crystal; symmetry; system; method; bulk modulus [GPa]; observed
BaPbO2; P4/mmm; -; HISS; 92; -
AlPd2Cu; P4/mmm; -; r²SCAN; 176; -
ScTiCoIn; P4mm; -; PET-OMat-S (machine-learned potential); 95; -
ZrNbAg12Sb2; I4/mmm; on the lattice of ZrNbPd12Sb2; GGA-PBEsol; 231; -
Sc4SbTe3; Pmm2; -; r²SCAN; 67; -
TiGaCl6; R-3; -; DFT-LDA; 45; -
PdPt5B2; Immm; -; MACE-MPA-0 (machine-learned potential); 223; -
Y2Si2O7; Fd-3m; -; GGA-PBEsol; 235; Y2Si2O7 (γ, P21/c): bulk modulus 112 GPa (ceramic)
Zr3Ni2Cu; P4/mmm; -; EAM (force field); 123; -
AuCu2Sn4; R-3m; -; PET-OMat-S (machine-learned potential); 69; -
wurtzite ZnTe; P63mc; -; Stillinger-Weber (force field); 51; ZnTe (F-43m): bulk modulus 50 GPa
MgPbZn2Se2S2; Cm; -; PET-OMat-S+D3(BJ) (machine-learned potential); 52; -
CaK2I4; C2/m; -; GGA-PBEsol; 12; -
NbRu5NiAl5; I-4m2; -; SevenNet-l3i5 (machine-learned potential); 209; -
Ti6RuRh; I4/mmm; on the lattice of Zr6RuRh; HSE; 48; -
MgHfYAg; P4mm; -; PET-MAD-S 1.6 (machine-learned potential); 56; -
Pd4Ag5; C2/m; -; PET-MAD-S 1.6 (machine-learned potential); 117; -
CdZn3S3Se; Cm; -; PET-OMAD-S+D3(BJ) (machine-learned potential); 73; -
LaWO4; Cmmm; -; HSE; 176; -
Ta2MnAu9; P4/mmm; -; PET-OMat-S (machine-learned potential); 131; -
Nb3NiO8; Cm; -; MACE-MPA-0 (machine-learned potential); 143; -
Ta3Cu2; I4/mmm; -; GGA-PBEsol; 198; -
Sc2H2ClBr3; P3m1; -; PET-MAD-S 1.6+D3(BJ) (machine-learned potential); 36; -
SrRu2Se6; P-31m; -; MACE-MPA-0 (machine-learned potential); 61; -
CsPH; P1; -; HSE; 9; -
Zr4Ni7Ge6; Im-3m; -; PET-OMat-S (machine-learned potential); 154; -
Ba2Au4GaGe3; P-4m2; -; MACE-MPA-0 (machine-learned potential); 66; -
LiScRhPt; F-43m; -; PET-MAD-S 1.6 (machine-learned potential); 120; -
Cr3AlN2; P63/mmc; -; r²SCAN; 180; -
Ni4IrCu2; C2/m; -; HSE; 202; -
V8CrMo; C2/m; -; MACE-MPA-0 (machine-learned potential); 210; -
TiNbAlC; P-6m2; -; SevenNet-0 (machine-learned potential); 146; TiNbAlC (alloy, P63/mmc): bulk modulus 183 GPa (synchrotron XRD in diamond anvil cell)